Calculated properties

- HfZr3O8 (P-4m2), +0.8% biaxial strain in the (110) plane: GGA-PBEsol mean atomic volume 11.2 Å³/atom
- rhombohedral CGeSi₂ (R3m), uniaxial [0001] strain of +0.5%: GGA-PBE mean atomic volume 15.5 Å³/atom
- tetragonal GeO₈Zr₃ (I4̄2m), uniaxial [110] strain of +2%: GGA-PBE mean atomic volume 11.3 Å³/atom [expt.: unstrained GeO8Zr3 (I-42m): volume 10.91 Å³/atom (diffraction)]
- tetragonal HfO₈Sn₃ (P4̄m2), at p = 8 GPa: GGA-PBE mean atomic volume 11.2 Å³/atom